Computed values

crystal, space group, case, theory, remark, result, lab value
TiZr2HfO8, "P2, no. 3", P2 order with 75% unlike pairs, PBEsol, -, energy relative to the C222 order with 100% unlike pairs 0.419 meV/atom, -
Li2MnF6, P-31c, +4.5% uniaxial strain along [0001], MACE-MPA-0 (machine-learned potential), -, "energy relative to the unstrained cell 3.972 meV/atom; uniaxial stress, positive in tension 2.443 GPa", -
GaSb, "P4/mmm, no. 123", on the lattice of AlSb, PBEsol, -, lowest optical phonon at the zone centre (negative if imaginary) 86.76 cm⁻¹, -
ScAu2NiO4, P-3m1, -, MACE-MPA-0 (machine-learned potential), not the ground state, shear modulus (Hill average) 44.51 GPa; Young's modulus (Hill average) 118.2 GPa; elastic constant C11 154.0 GPa; elastic constant C12 72.18 GPa; elastic constant C13 79.09 GPa; elastic constant C33 317.8 GPa, -
rhombohedral SbI3, -, +1% biaxial strain in the (0001) plane, PBE+D3(BJ), -, volume 41.0 Å³/atom, unstrained SbI3 (R-3): volume 42.20 Å³/atom (diffraction)
SiO2, "C2/c, no. 15", +0.8% biaxial strain in the (010) plane, PBE, -, theoretical smallest direct gap 5.502 eV, "unstrained SiO2 (P42/mnm): optical gap 8.75 eV (single crystal, 290 K, optical absorption threshold)"
BiAl10InBa10, "Pmm2, no. 25", -, r2SCAN+SOC, doubtful: it includes the strain energy of another functional's geometry, formation energy -0.44 eV/atom, -
HfSe2, "P63/mmc, no. 194", -, PBE+D3(BJ), -, shear modulus (Hill average) 18.58 GPa; Young's modulus (Hill average) 48.17 GPa; energy relative to the P21/c structure 67.11 meV/atom, -
In2NSb, "P3m1, no. 156", -, PW91, -, volume 25.5 Å³/atom, -
CuGe2N3, "Cmc21, no. 36", -, PBE, -, longest distance from Cu to its first shell of neighbours 2.189 Å, -
PdSb, "F-43m, no. 216", -, PBE, -, volume 27.1 Å³/atom, PdSb (P63/mmc): volume 20.10 Å³/atom (diffraction)
MnPdPtCo, "Pmmm, no. 47", -, r2SCAN, -, theoretical band gap 0.00 eV, -